Computed values

According to PBE+D3(BJ), a free-standing 2D crystal of ordered W0.5Mo0.5S2 [Pmmn] (2-layer slab) has an electron affinity of 4.14 eV.
At the optB86b-vdW level, ordered W0.5Mo0.5 (010) [Cmmm] (thickness t = 8.9 Å) shows a work function of 4.95 eV.
At the AM05 level, Al1 Bi1 W1 [I4mm] shows a density of states within about 0.4 eV of the Fermi level of 0.344 states/eV per atom.
At the r2SCAN level, Mo1 N3 Ta2 [R32] shows a density of states within about 0.4 eV of the Fermi level of 0.333 states/eV per atom and an energy of mixing from MoN and TaN in the P-6m2 structure of -4.453 meV/atom.
According to PBEsol, Ba3 Nb2 O9 Zr1 [P-3m1] has a lattice constant a of 5.810 Å and a lattice constant c of 7.112 Å.
According to PBEsol, a sheet of Janus PtSSe [P3m1] (2 layers) (remark: doubtful) has an ionization energy of 5.53 eV.
At the revPBE level, ordered GaP0.4As0.6 (010) [Cm] (thickness t = 5.9 Å) shows a theoretical band gap of 0.31 eV. When bulk GaP0.4As0.6 (alloy, F-43m) is measured, the band gap is 1.91 eV (300 K).
According to PBE, Ni7 Pt1 [Fm-3m] has a density of states within about 0.4 eV of the Fermi level of 1.526 states/eV per atom, a spin polarisation near the Fermi level of -63.17 % and a largest spin moment on one atom of 0.759 μB.
According to PBE, fluorite-type AuGa2 (111) (thickness t = 3.6 Å) has a work function of 4.19 eV.
According to PBEsol, a free-standing 2D crystal of S2 Se4 Ta3 (remark: doubtful: the cell and its end members may not have kept one structure) has an energy of mixing from TaS2 and TaSe2 as such sheets of -1.213 meV/atom.
At the HSE06@PBE level, a sheet of Ga2SeS [P3m1] (4 layers) (remark: doubtful) shows an ionization energy of 6.26 eV.
According to LDA, chalcopyrite copper gallium selenide (110) [I-42d] (thickness t = 4.0 Å) has a surface energy of 0.53 J/m2.